Computed values

BaSr (Cmmm, no. 65) | WC (remark: without LO-TO splitting) | highest optical phonon frequency at Γ 101 cm-1
LaAl2GaN4 (Pmm2) | DFT (PBEsol) (remark: without LO-TO splitting) | highest optical phonon frequency at Γ 703 cm-1
SrZnOTe (P6$_3$mc, no. 186), (10-10) biaxial strain, ε$_∥$ = +1.5%, ε$_⊥$ = 0 | DFT (PBEsol) (remark: without LO-TO splitting) | highest optical phonon frequency at Γ 560 cm-1
CdHgSeTe (Pm) | DFT (r2SCAN) (remark: without LO-TO splitting) | highest optical phonon frequency at Γ 171 cm-1
ReTiMoS$_6$ (P3m1, no. 156) | r2SCAN+D3(BJ) (remark: without LO-TO splitting) | highest optical phonon frequency at Γ 460 cm-1
Ti$_4$ZnInN$_2$ (P-6m2, no. 187), -2% [1-100] uniaxial strain | hybrid DFT (HSE06) (remark: without LO-TO splitting) | highest optical phonon frequency at Γ 633 cm-1
Y$_3$AlN$_4$ (R3m, no. 160) | DFT (r2SCAN) (remark: without LO-TO splitting) | highest optical phonon frequency at Γ 754 cm-1
wurtzite MgTe (P6$_3$mc, no. 186) | DFT (PBEsol) (remark: without LO-TO splitting) | highest optical phonon frequency at Γ 260 cm-1
Pt9CdIn2 (P-3m1) | MACE-MPA-0 (machine-learned potential) (remark: without LO-TO splitting) | highest optical phonon frequency at Γ 171 cm-1
Ru$_2$CuPtO$_8$ (Immm, no. 71), -1% (100) biaxial strain | PET-OMat-S (machine-learned potential) (remark: without LO-TO splitting) | highest optical phonon frequency at Γ 721 cm-1
In$_2$S$_3$ (C2/m, no. 12), +3% (001) biaxial strain | DFT (r2SCAN) (remark: without LO-TO splitting) | highest optical phonon frequency at Γ 303 cm-1 [lab value: unstrained In2S3 (beta, I41/amd): highest zone-centre phonon = 368 cm⁻¹ (300 K, Raman)]
SnPt4S3Se7 (P3m1) | r2SCAN+rVV10 (remark: without LO-TO splitting) | highest optical phonon frequency at Γ 318 cm-1
Fe$_5$Al$_2$ (R-3m, no. 166) | SevenNet-0 (machine-learned potential) (remark: without LO-TO splitting) | highest optical phonon frequency at Γ 372 cm-1
kotulskite (PdTe) (P63/mmc) | AM05 (remark: without LO-TO splitting) | highest optical phonon frequency at Γ 186 cm-1
LaNi2As2 (I4/mmm), +1.5% biaxial strain in the (001) plane, other dimensions held | DFT (r2SCAN) (remark: without LO-TO splitting) | highest optical phonon frequency at Γ 224 cm-1
BaAg2SiSe4 (I-42m), +0.5% biaxial strain in the (001) plane | DFT (r2SCAN) (remark: without LO-TO splitting) | highest optical phonon frequency at Γ 407 cm-1